Simulation summary

When ordered SnS₀.₅Se₁.₅ [P3m1, No. 156] (at 4.5 GPa) is calculated with PBE+D3(BJ), the lattice parameter along the a axis is 3.736 Å, the unit-cell edge length c is 11.10 Å, the density is 6.269 g/cm³, the average nearest-neighbor distance is 2.653 Å, the minimum distance from Sn to its nearest neighbors is 2.594 Å and the maximum distance from Sn to its first-shell neighbors is 2.688 Å.
We ran hybrid DFT (HSE06) on NiO [R3̄m, No. 166] and found that its computed band gap is 4.54 eV. In experiments on it, the band gap is 4.0 eV (powder, O K-edge x-ray emission and absorption).
When ReMoS₃Te [P3m1, No. 156] is calculated with DFT (r2SCAN) (remark: doubtful: it includes the strain energy of another functional's geometry), the formation energy is -0.49 eV per atom.
We ran DFT (PBE) on Cr₃Ge [Cmmm, No. 65] and found that its formation energy is 0.27 eV per atom.
When Mn5Co3 [Im-3m] is calculated with DFT (LDA) (remark: doubtful), the magnetic moment is 1.67 μB per atom.
When CdS [P6₃mc, No. 186] is calculated with Stillinger-Weber (force field), the atomic volume is 24.8 Å³/atom. As measured, CdS (F-43m) has a volume of 24.81 Å³/atom (diffraction).
We ran DFT (LDA) on In2TeS [Fmmm] (+1.2% shear strain between [100] and [010]) and found that its average nearest-neighbor distance is 2.775 Å, its minimum distance from Te to its nearest neighbors is 2.790 Å and its maximum distance from Te to its first-shell neighbors is 2.791 Å.
We ran DFT (PBE) on TlI-type AgCl [Cmcm, No. 63] and found that its atomic volume is 21.3 Å³/atom. In the lab, AgCl (Fm-3m) shows a volume of 21.33 Å³/atom (diffraction).
We ran GFN1-xTB (tight binding) on AlGa₅N₆ [P31m, No. 157] and found that its atomic volume is 12.8 Å³/atom.
When Nb₂TaP₃ [Amm2, No. 38] is calculated with DFT (PBEsol) (remark: doubtful: it includes the strain energy of another functional's geometry), the formation energy is -1.06 eV per atom.
We ran HSE06@PBE on scheelite-type KO₄I and found that its computed band gap is 4.11 eV.
When a nanosheet of ordered W₀.₅Mo₀.₅S₂ (+1% uniaxial strain in its plane, at right angles to a shortest lattice vector) is calculated with DFT (PBEsol), the minimum optical phonon frequency ω_min at the Γ point (imaginary modes negative) is 142.2 cm⁻¹.
We ran PBE+D3(BJ) on beta-InSe [P6₃/mmc, No. 194] and found that its lattice parameter along the a axis is 4.033 Å, its unit-cell edge length c is 16.77 Å, its density is 5.447 g/cm³, its average nearest-neighbor distance is 2.661 Å, its minimum distance from Se to its nearest neighbors is 2.661 Å and its maximum distance from Se to its first-shell neighbors is 2.661 Å. Measurements on InSe (P63/mmc) find a = 4, c = 16.62 Å (β, exfoliated flakes, X-ray diffraction) and a density of 5.55 g/cm³ (hexagonal).
We ran PET-MAD-S 1.6 (machine-learned potential) on TiZr₂HfO₈ [Pm, No. 6] (-2.4% biaxial strain in the (001) plane) and found that its strain energy is 10.65 meV per atom and its direction-averaged in-plane stress σip (positive for tension) is -6.526 GPa.
When a sheet of Zr2TiSe6 is calculated with BLYP, the workfunction is 4.95 eV.
We ran DFT (PBEsol) on SnTiPb₂O₆ [Pmm2, No. 25] and found that its maximum distance from Ti to its first-shell neighbors is 2.025 Å.
We ran DFT (PBE) on ordered In₀.₇₅Ga₀.₂₅N [Pm, No. 6] (+1% biaxial strain in the (001) plane) and found that its maximum distance from Ga to its first-shell neighbors is 2.072 Å and its perpendicular strain ε⊥ along the (001) normal is -0.799 %.
When GeZnO₂ [P2₁/m, No. 11] is calculated with rVV10, the harmonic mean of the directional hole effective masses is 1.258 m₀.
We ran PET-MAD-S 1.6 (machine-learned potential) on TiSiC₂ [P3m1, No. 156] and found that its bulk modulus K is 187 GPa.
When h-BN [P6₃/mmc, No. 194] (-2.4% uniaxial strain along [11-20]) is calculated with revPBE, the electron band mass is 0.52 m₀.
When MgNaKF₄ [I4mm, No. 107] is calculated with SevenNet-l3i5 (machine-learned potential), the atomic volume is 14.4 Å³/atom.
We ran DFT (r2SCAN) on SnZrPb₂O₆ [I4/m, No. 87] (remark: doubtful: it includes the strain energy of another functional's geometry) and found that its formation energy is -2.24 eV per atom.
When ordered Si₀.₅Ge₀.₅O₂ [P2₁, No. 4] is calculated with HSE06@PBE, the computed lowest direct band-gap energy E_dir is 6.228 eV.
When InP (-0.5% biaxial strain in the (001) plane) is calculated with AM05, the computed band gap is 0.44 eV. In the lab, unstrained InP (cubic (-43m), F-43m) shows a band gap of 1.35 eV.
When ordered Cd₀.₇₅Zn₀.₂₅Se [Pm, No. 6] (+2.4% uniaxial strain along [100]) is calculated with DFT (r2SCAN), the atomic volume is 27.5 Å³/atom.
We ran DFT (r2SCAN) on Lu2Se3 [R-3c] (on the lattice of Lu2S3) and found that its average nearest-neighbor distance is 2.646 Å and its avg. NN distance at the Se site (4 neighbors) is 2.693 Å.
When ordered Ge₂.₅Si₀.₅N₄ [I4̄, No. 82] (+1% biaxial strain in the (001) plane) is calculated with PET-OMat-S (machine-learned potential), the atomic volume is 11.4 Å³/atom.
We ran MACE-MPA-0 (machine-learned potential) on HfGeSi2O8 [Pm] and found that its bulk modulus K is 239 GPa.
When B1 NaBr (at 1.5 GPa) is calculated with CHGNet 0.3.0+D3(BJ) (machine-learned potential), the atomic volume is 23.9 Å³/atom. Experiment gives NaBr (Fm-3m) at ambient pressure a volume of 26.65 Å³/atom (305 K, diffraction).
We ran DFT (LDA) on MoVTi₂N₂ [Imm2, No. 44] (+2% uniaxial strain along [010], other dimensions held) and found that its density of states N(E) averaged over approximately EF ± 0.2 eV is 0.699 states/eV per atom, its strain energy is 6.602 meV per atom and its tension-positive uniaxial stress is 9.227 GPa.
We ran DFT (PBEsol) on MoGeSi [I4mm, No. 107] (+1.5% biaxial strain in the (001) plane) and found that its lattice parameter along the a axis is 3.294 Å, its unit-cell edge length c is 7.964 Å, its density is 7.556 g/cm³, its average nearest-neighbor distance is 2.617 Å, its minimum distance from Si to its nearest neighbors is 2.601 Å and its maximum distance from Si to its first-shell neighbors is 2.715 Å.
When Ta₂O₅ [Cmmm, No. 65] (+1% biaxial strain in the (100) plane) is calculated with PET-OMat-S+D3(BJ) (machine-learned potential), the atomic volume is 14.2 Å³/atom. As measured, unstrained Ta2O5 (Pmmm) has a volume of 12.73 Å³/atom (diffraction).